DFT results

r2SCAN+rVV10 predicts that Rb₂CaCdBr₆ (rubidium calcium cadmium bromide) (Fm3̄m) has a magnetization M of 0.0 Bohr magnetons per atom.
r2SCAN meta-GGA predicts that Hg₂SnF₆ (mercury tin fluoride) (P1̄) has a magnetization M of 0.0 Bohr magnetons per atom.
r2SCAN+rVV10 gives Tl₂WBr₆ (thallium tungsten bromide) (I4/m) a magnetization M of 0.0 Bohr magnetons per atom.
DFT (PBE) predicts that CuNbS₂ (copper niobium sulfide) (P6₃mc) has a magnetization M of 0.0 Bohr magnetons per atom.
r2SCAN+rVV10 predicts that BaSiN₂ (Cmce) has a magnetization M of 0.0 Bohr magnetons per atom.
r2SCAN meta-GGA gives the Ta-Ni-Al compound TaNi₃Al₂ (P3̄m1) a magnetization M of 0.0 Bohr magnetons per atom.
r2SCAN+rVV10 gives Bi₂Ge₅Te₈ (P3̄m1) a magnetization M of 0.0 Bohr magnetons per atom.
r2SCAN meta-GGA predicts that GdAl3 (R-3m) has a magnetization M of 0.0 Bohr magnetons per atom.
r2SCAN+rVV10 gives CeBiNSe₂ (P4/nmm) a magnetization M of 0.0 Bohr magnetons per atom.
r2SCAN meta-GGA predicts that Rb₂CaMgF₆ (rubidium calcium magnesium fluoride) (Fm3̄m) has a magnetization M of 0.0 Bohr magnetons per atom.
DFT (PBE) gives Fe₂SiO₄F₂ (C2) a magnetization M of 0.0 Bohr magnetons per atom.
r2SCAN meta-GGA predicts that Rb₃IO₅ (Cmcm) has a magnetization M of 0.0 Bohr magnetons per atom.
r2SCAN meta-GGA predicts that TlUF₆ (thallium uranium fluoride) (R3̄m) (remark: the magnetic order is undecided) has a magnetization M of 0.1 Bohr magnetons per atom.
HSE06 hybrid DFT predicts that NaLi₂NbO₄ (sodium lithium niobium oxide) (Pc) has a magnetization M of 0.0 Bohr magnetons per atom.
r2SCAN+U gives Ra2MnSiO6 (Pmc21) a magnetization M of 0.0 Bohr magnetons per atom.
r2SCAN meta-GGA predicts that Mn₂Fe₂Rh₄B (manganese iron rhodium boride) (P4/mmm) has a magnetization M of 1.8 Bohr magnetons per atom.
r2SCAN meta-GGA gives the Y-Fe compound YFe₃ (R3̄m) a magnetization M of 1.6 Bohr magnetons per atom. Experimentally, it has a saturation moment per atom of 1.31 μB.
r2SCAN meta-GGA gives the Dy-Mg-Pd compound DyMgPd₂ (Fm3̄m) (remark: 4f moments left out) a magnetization M of 0.0 Bohr magnetons per atom.
DFT (PBE) predicts that BeIn₂Cl₄ (beryllium indium chloride) (P2₁) has a magnetization M of 0.0 Bohr magnetons per atom.
DFT (PBE) predicts that CsGeF₃ (R3m) has a magnetization M of 0.0 Bohr magnetons per atom.
r2SCAN meta-GGA predicts that Lu3O2NSe (R3m) has a magnetization M of 0.0 Bohr magnetons per atom.
HSEsol gives Na2Be2AsP (P-6m2) a magnetization M of 0.0 Bohr magnetons per atom.
DFT (PBE) gives SrMgSiSe4 (I-4) a magnetization M of 0.0 Bohr magnetons per atom.
r2SCAN meta-GGA gives the Ba-Ni-Zn-Sn compound Ba₆NiZnSn (Immm) a magnetization M of 0.1 Bohr magnetons per atom.
DFT (PBE) gives HfSeS (Pnma) a magnetization M of 0.0 Bohr magnetons per atom.
r2SCAN meta-GGA gives the Sr-Tl-Bi compound Sr₂Tl₃Bi₅ (Cmmm) a magnetization M of 0.0 Bohr magnetons per atom.
r2SCAN meta-GGA gives Li₂MnS₂ (lithium manganese sulfide) (Ibam) a magnetization M of 0.0 Bohr magnetons per atom.
r2SCAN meta-GGA predicts that Be11C4N2 (C2/m) has a magnetization M of 0.0 Bohr magnetons per atom.
vdW-DF3-opt2 gives BaBiO₂Br (C2/m) a magnetization M of 0.0 Bohr magnetons per atom.
r2SCAN meta-GGA predicts that Pa2TiO6 (C2/c) has a magnetization M of 0.2 Bohr magnetons per atom.
r2SCAN+rVV10 predicts that Na2Mn5As4 (I-42m) has a magnetization M of 0.5 Bohr magnetons per atom.
r2SCAN+rVV10 gives NaTh₃PSe₅ (Pmn2₁) a magnetization M of 0.0 Bohr magnetons per atom.